{"formula": "HfMoSi4", "sg": "P4/mmm, #123", "xc": "DFT-PBEsol", "resistivity times mean free path, ρλ (in the basal plane) [10⁻¹⁶ Ω m²]": 12.52, "resistivity times mean free path, ρλ (along c) [10⁻¹⁶ Ω m²]": 29.82, "Poisson's ratio (Hill average)": 0.196, "longitudinal speed of sound in a polycrystal [km/s]": 6.919, "transverse speed of sound in a polycrystal [km/s]": 4.256, "elastic Debye temperature [K]": 574.2}
{"formula": "MgAgAs-type ScAuSn", "xc": "DFT (LDA)", "remark": "doubtful: the gap is so narrow that the bands may be crossed or inverted", "calculated smallest direct gap [eV]": 1.240}
{"formula": "rhombohedral Al4C3", "case": "-1% biaxial strain in the (0001) plane", "xc": "DFT-PBEsol", "lattice constant a [Å]": 3.304, "lattice constant c [Å]": 25.06, "density [g/cm³]": 3.027, "mean distance to the nearest neighbour [Å]": 1.958, "shortest distance from Al to its first shell of neighbours [Å]": 1.919, "longest distance from Al to its first shell of neighbours [Å]": 2.179, "observed": "unstrained Al4C3 (D7_1 type, R-3m): a = 3.33, c = 24.98 Å; unstrained Al4C3 (hexagonal, R-3m): density 2.99 g/cm³"}
{"formula": "AlBAs2", "sg": "R3m, #160", "xc": "DFT-PBEsol", "electron effective mass [electron masses]": 0.32}
{"formula": "TlBiS2", "sg": "R-3m, #166", "case": "at 2 GPa", "xc": "DFT (LDA)", "volume [Å³ per atom]": 24.4, "observed": "TlBiS2 (R-3m) at ambient pressure: volume 26.59 Å³/atom (295 K, diffraction)"}
{"formula": "gamma-CuTi-type TiAg", "xc": "PET-OMAD-S (machine-learned potential)", "shear modulus (Hill average) [GPa]": 32.36, "Young's modulus (Hill average) [GPa]": 88.49, "elastic constant C11 [GPa]": 188.2, "elastic constant C12 [GPa]": 48.05, "elastic constant C13 [GPa]": 91.24, "elastic constant C33 [GPa]": 165.0}
{"formula": "tetragonal PtS", "case": "+3% uniaxial strain along [001], other dimensions held", "xc": "HSE06@PBE", "calculated band gap [eV]": 1.30, "observed": "PtS (tetragonal, B17, P42/mmc): band gap 0.64 eV (polycrystal, thermal gap, p-type)"}
{"formula": "M'-YTaO4", "xc": "PET-OMAD-S (machine-learned potential)", "volume [Å³ per atom]": 12.1, "observed": "volume 12.25 Å³/atom (diffraction)"}